Ag (Fm-3m, no. 225) / LDA / average v_F 14.17 10⁵ m/s / Drude plasma energy ħω_p averaged over directions 9.223 eV / ⟨ρλ⟩ (orientational average) 8.318 10⁻¹⁶ Ω m² [measured: plasma energy 8.81 eV]
SiC (Cm) / PBE / cell length a 11.00 Å / b 2.807 Å / c-axis lattice parameter 4.549 Å / calculated density 3.124 g cm⁻³ / mean distance to the closest neighbouring atom 1.754 Å / angle between the a and c axes of the conventional cell 114.4 degrees [measured: SiC (phase not stated): density 3.22 g/cm³ (true density)]
AlBP2 (Pmn21, no. 31) / PBE+D3 / total energy with respect to the P3m1-ordered phase -73.22 meV atom⁻¹
SnPtS2Se2 (P2/m) / PBE+D3(BJ) / cell length a 5.422 Å / b 3.734 Å / c-axis lattice parameter 6.404 Å / calculated density 6.864 g cm⁻³ / mean distance to the closest neighbouring atom 2.478 Å / angle between the a and c axes of the conventional cell 91.08 degrees
BaHf2O5 (C2/m, no. 12), +1.5% [010] uniaxial strain / PBEsol / calculated VBM–CBM gap 3.24 eV
HfSeTe, atomically thin sheet, under an in-plane biaxial strain of +6% / r2SCAN / strain energy 69.37 meV atom⁻¹ / avg. in-plane σ_2D (tension > 0) 3.772 N/m
ScGaGeSiO7 (P1, no. 1), (001) in-plane biaxial strain of -2% / MACE-MPA-0 (machine-learned potential) / strain energy 6.770 meV atom⁻¹ / average of the two in-plane principal stresses (tension taken as positive) -4.708 GPa
C54-TiSi2, at a pressure of 4 GPa / PBEsol / average volume per atom 13.4 Å^3/atom [measured: TiSi2 (Fddd) at ambient pressure: volume 14.14 Å³/atom (diffraction)]
InGaAlP3 (Imm2), -1.5% biaxial strain in the (001) plane / MACE-MPA-0 (machine-learned potential) / strain energy 3.566 meV atom⁻¹ / average of the two in-plane principal stresses (tension taken as positive) -1.685 GPa
Nb4CP3 (Pmmm) / PW91 / electronic density of states near the Fermi level (within about 0.2 eV) 0.576 states/eV per atom
LaAlO3 (P3m1, no. 156) / PBE / average volume per atom 13.8 Å^3/atom [measured: LaAlO3 (Pm-3m): volume 11.08 Å³/atom (diffraction)]
Pb2LaNbO6 (P4/mmm) / PBE (remark: doubtful: it includes the strain energy of another functional's geometry) / ΔH_f -2.00 eV atom⁻¹
Cs3As (Fm-3m, no. 225) / LDA / average volume per atom 38.3 Å^3/atom [measured: Cs3As (P63cm): volume 46.77 Å³/atom (293 K, diffraction)]
CaCo2ZrO6 (P4/mmm, no. 123) / PBEsol / average volume per atom 9.7 Å^3/atom
Sn2Ge2SeTe3 (Pm, no. 6), (001) in-plane biaxial strain of +1% / r2SCAN+rVV10 / average volume per atom 29.6 Å^3/atom
InGa2As2Sb (P3m1), +4.5% biaxial strain in the (0001) plane / PBEsol / average volume per atom 28.3 Å^3/atom
TaHg3 (Pm-3m, no. 221) / PBEsol / calculated VBM–CBM gap 0.00 eV
alpha-Rh2O3, (0001) in-plane biaxial strain of -0.8% / r2SCAN / lowest Γ-point phonon frequency excluding acoustic modes (imaginary reported as negative) 200.0 1/cm
Na9Sn4 (Cmcm, no. 63), (001) in-plane biaxial strain of +3% / PBEsol / average volume per atom 29.4 Å^3/atom [measured: unstrained Na9Sn4 (Cmcm): volume 28.99 Å³/atom (diffraction)]
Zn2NiO3 (P-3m1, no. 164), using the Mn2NiO3 cell parameters / LDA / maximum atom-resolved spin moment 1.494 μ_B
InScN2 (R3m, no. 160) / PBEsol / calculated density 5.256 g cm⁻³ / mean distance to the closest neighbouring atom 2.105 Å / cell length a 3.489 Å / c-axis lattice parameter 16.88 Å / ⟨d⟩ from the Sc site to its 4 NNs 2.099 Å
TiMoN2 (Pmm2, no. 25) / SevenNet-0 (machine-learned potential) / lowest Γ-point phonon frequency excluding acoustic modes (imaginary reported as negative) 127.9 1/cm
GeSi3O8 (P2/m, no. 10), -2.4% [100] uniaxial strain / GLLB-SC / electron effective mass 0.53 m_e
Hg4CdSeTe4 (I-4, no. 82) / PBEsol / average volume per atom 32.6 Å^3/atom
NaBiSe2 (R-3m) / r2SCAN / average volume per atom 26.8 Å^3/atom
Hf2Rh (I4/mcm) / AM05 / electronic density of states near the Fermi level (within about 0.2 eV) 1.195 states/eV per atom
PbBi (P4/mmm, no. 123), (110) in-plane biaxial strain of -3% / PBE / electronic density of states near the Fermi level (within about 0.2 eV) 0.531 states/eV per atom / average v_F 10.47 10⁵ m/s / average of the two in-plane principal stresses (tension taken as positive) -0.563 GPa
NbNF (Cmmm, no. 65) / PBEsol / electronic density of states near the Fermi level (within about 0.2 eV) 0.521 states/eV per atom
TiVO4 (Cmmm) / PBEsol / net magnetization 0.17 μB per atom
half-Heusler YPdBi (F-43m, no. 216) / PET-MAD-S 1.6 (machine-learned potential) (remark: without LO-TO splitting) / highest-frequency Γ mode without LO–TO splitting 157 1/cm
Tl4AsF (R-3m) / PBE+D3(BJ) (remark: doubtful) / electronic density of states near the Fermi level (within about 0.2 eV) 0.342 states/eV per atom
HfTi3O8 (Immm, no. 71), (001) in-plane biaxial strain of +0.75% / AM05 / hole effective mass m_h* harmonically averaged over directions 2.270 m_e / strain energy 2.213 meV atom⁻¹ / average of the two in-plane principal stresses (tension taken as positive) 4.383 GPa